DFT results

Compound & Symmetry & Case & Functional & Remark & Result & expt. \\
\hline
Mn2GaC & C2/m, monoclinic & - & r2SCAN meta-GGA & - & DOS near E_F (about ±0.2 eV) 0.348 states/eV per atom; average Fermi velocity 3.967 10⁵ m/s; spin polarization around the Fermi energy -29.27 %; highest spin magnetic moment among all atomic sites 2.531 Bohr magnetons & Mn2GaC (P63/mmc): ordered moment = 1.51 μB (film, 150 nm, for Mn, 300 K, neutron diffraction) \\
Cu2NiSnO4 & P2/m, monoclinic & - & DFT (PBEsol) & without LO-TO splitting & highest Γ-point phonon frequency 673 cm-1 & - \\
RbSe3Br & R3m, rhombohedral & - & DFT-LDA & - & ΔE_f -0.42 eV per atom & - \\
V4SnTe8 & F-43m, cubic & - & SevenNet-l3i5 (machine-learned potential) & - & v_L (polycrystal) 2.742 km/s; S-wave velocity of the polycrystalline material 1.178 km/s; Debye temperature derived from elastic moduli 130.0 K & - \\
Ruddlesden-Popper Sr2TiO4 & I4/mmm & +4.5% shear strain between [100] and [001] & r²SCAN+rVV10 & - & E_strained − E_unstrained 6.197 meV atom⁻¹; τ 3.269 GPa & - \\
In2S2Te & I4_1md, tetragonal & - & WC & - & ΔE_f -0.47 eV per atom & - \\
wolframite-type nickel(II) molybdate & P2/c, monoclinic & (001) in-plane biaxial strain of -3% & DFT (PBEsol) & not the ground state & mean atomic volume 9.9 Å^3/atom & - \\
w-boron nitride & - & - & r²SCAN+D4 & - & mean atomic volume 5.9 Å^3/atom & BN (F-43m): volume = 5.91 Å³/atom (diffraction) \\
Pb3Sn2Se4Te & R3m, rhombohedral & - & r2SCAN meta-GGA & - & computed minimum direct energy gap 0.283 eV & - \\
FeGa2 & Fm-3m, cubic & - & r2SCAN meta-GGA & not the ground state; doubtful & ΔE_f 0.28 eV per atom & - \\
caesium trifluoride & R-3m, rhombohedral & - & DFT (PBEsol) & - & ΔE_f -1.52 eV per atom & - \\
MgHgBeS3 & Imm2, orthorhombic & - & HSEsol+SOC & without LO-TO splitting & highest Γ-point phonon frequency 545 cm-1 & - \\
delta-TaNi3 & - & - & r2SCAN meta-GGA & - & unit-cell parameter a 4.207 Å; lattice parameter b 5.060 Å; c-axis length 4.506 Å; theoretical density 12.36 g cm⁻³; avg. NN distance r_NN 2.504 Å & a = 4.24, b = 5.1, c = 4.52 Å (diffraction, on the paper's own axes) \\
Sr2SeH2 & P-3m1, trigonal & - & r2SCAN meta-GGA & - & m_e* 0.58 m_e & - \\
distrontium silicate & I4/mmm, tetragonal & - & r2SCAN meta-GGA & without LO-TO splitting & highest Γ-point phonon frequency 621 cm-1 & - \\
distrontium copper trioxide & Immm, orthorhombic & +2.4% biaxial (001) strain at constant perpendicular cell length & HSE06 hybrid DFT & without LO-TO splitting & highest Γ-point phonon frequency 483 cm-1 & - \\